DFT results

Experiment gives BeAl2O4 (Pnma) a bulk modulus of 242 GPa (chrysoberyl, single crystal, isothermal, pressure derivative assumed 4, static compression). According to DFT-LDA, beryllium aluminium oxide [Pnma] has a B_0 of 238 GPa.
According to r2SCANh, strontium digermanide [P-3m1] has an enthalpy of formation of -0.57 eV atom⁻¹.
At the PBE+D3 level, Cs2CuNbSe4 [Fddd] shows a calculated band-gap energy of 1.67 eV.
In the lab, Si3N4 (Fd-3m) shows a formation enthalpy of -776 kJ/mol (powder, oxide melt drop solution calorimetry). According to SCAN, cubic trisilicon tetranitride has an enthalpy of formation of -1.14 eV atom⁻¹.
According to G0W0@PBE, LiZnP [F-43m] (on the r2SCAN structure) has a calculated minimum vertical gap between the valence and conduction bands of 2.42 eV.
In the lab, SrF2 (Fm-3m) shows a longitudinal speed of sound of 5.435 km/s (fluorite), a transverse speed of sound of 2.852 km/s (260 K, Hill average of single-crystal elastic constants) and a Debye temperature of 380 K (from elastic constants, ultrasonic elastic constants at low temperature). At the PBE+D3 level, cubic strontium difluoride [Fm-3m] shows a v_L of 5.13 km s⁻¹, a shear-wave speed of 2.78 km s⁻¹ and a θ_D of 362 K.
When NaSc(SeO3)2 (Pnma) is measured, the volume is 14.24 Å³/atom (298 K, diffraction). According to HSEsol, NaSc(SeO3)2 [Pnma] has a V/N of 14.0 Å³/atom.
According to PBE0, Ce15B8N25 [R-3c] has a magnetic moment per atom of 0.19 μB per atom.
Experiment gives FeS2 (Pa-3) a longitudinal speed of sound of 7.865 km/s (295 K, Voigt-Reuss-Hill average of measured elastic constants), a transverse speed of sound of 5.45 km/s (pyrite) and a Debye temperature of 637 K (calorimetric, from liquid-helium-range heat capacity). At the BEEF-vdW level, pyrite ferrous disulfide [Pa-3] shows a v_L of 7.94 km s⁻¹, a shear-wave speed of 5.09 km s⁻¹ and a θ_D of 697 K.
Measurements on SmPO4 (P21/c) find a formation enthalpy of -1966 kJ/mol (monazite, powder, 298.15 K, high temperature drop solution calorimetry). At the r2SCAN meta-GGA level, SmPO4 [P21/c] shows an enthalpy of formation of -3.27 eV atom⁻¹.
Measurements on NbC (Fm-3m) find a = 4.46 Å (fcc). At the SCAN level, rock-salt columbium carbide [Fm-3m] shows a lattice parameter a of 4.474 Å.
According to AM05, lithium metagermanate [Cmc21] has a G (polycrystalline average) of 41.6 GPa, a Young's modulus of a randomly oriented polycrystal of 103 GPa, an isotropic transverse contraction ratio of 0.242, an elastic stiffness c11 of 125 GPa, an elastic stiffness c12 of 40.0 GPa and an elastic stiffness c13 of 42.2 GPa.